First-principles data

Formula	Space group	Method	Remark	ΔHf [eV/atom]	lab value
ferroelectric LiTaO3	-	MACE-MPA-0+D3(BJ) (machine-learned potential)	-	-2.93	formation enthalpy = -1416 kJ/mol (rhombohedral, powder, 298 K, oxide melt solution calorimetry with thermochemical cycle)
PbGeCSi	P3m1	DFT-LDA	doubtful: it includes the strain energy of another functional's geometry	0.63	-
ordered Mo0.5W0.5O3	P4mm	DFT-LDA	doubtful: it includes the strain energy of another functional's geometry	-2.33	-
CsTlI3	Pm-3m	MACE-MPA-0 (machine-learned potential)	-	-1.02	-
CuO	P42/mmc	GGA-PBE	doubtful	-0.60	CuO (tenorite, C2/c): formation enthalpy = -157.3 kJ/mol, or -0.8152 eV/atom (298 K)
CaB6	Pm-3m	r2SCAN meta-GGA	-	-0.48	formation enthalpy = -28.6 kcal/mol (298 K)
ordered Si0.5Ge0.5O2	C2221	MACE-MPA-0+D3(BJ) (machine-learned potential)	-	-2.39	-
ordered In0.5Ga0.5Se	P-3m1	DFT-LDA	doubtful: it includes the strain energy of another functional's geometry	-0.47	-
LaGaSe3	R3c	SevenNet-0 (machine-learned potential)	-	-1.19	-
CoNi4Si5	Cmmm	BLYP	doubtful: it includes the strain energy of another functional's geometry	0.04	-
As4S4TeSe	Imm2	r²SCAN+D3(BJ)	-	-0.02	-
FeNiF4	Cmmm	GGA-PBEsol	-	-1.72	-